crystal, space group, case, method, result, experiment
RbC₈, P6/mmm, -, PBE, DOS within ~0.2 eV of E_F 0.239 states/eV per atom, -
Ga₅C₃N, P6₃mc, -, PET-OMat-S (machine-learned potential), B_0 128 GPa, -
ScLuO3, P3m1, "+2.4% biaxial strain in the (0001) plane, other dimensions held", SevenNet-l3i5+D3(BJ) (machine-learned potential), energy relative to the unstrained structure 17.61 meV per atom; average in-plane stress (σ_xx + σ_yy)/2 (tensile > 0) 9.463 GPa, -
δ1-MoN, -, -, PBE, average volume per atom 10.1 Å^3/atom, MoN (P63mc): volume 10.01 Å³/atom (diffraction)
BeCd₄Zn₃Se₈, Pm, -, MACE-MPA-0+D3(BJ) (machine-learned potential), average volume per atom 24.8 Å^3/atom, -
BaCoOSe, Cmcm, -, PET-OMat-S (machine-learned potential), average volume per atom 21.7 Å^3/atom, -
clinopyroxene MgGeO3, C2/c, +1.2% uniaxial strain along [001], PBEsol, calculated minimum vertical band gap 2.692 eV, "unstrained MgGeO3 (Pbca): optical gap 5.68 eV (polycrystal, 295 K, diffuse reflectance)"
GeV₂Te₄, I4̄m2, -, PBEsol, DOS within ~0.2 eV of E_F 0.715 states/eV per atom; spin polarization around the Fermi energy 95.22 %; largest atomic spin magnetic moment 2.105 Bohr magnetons, -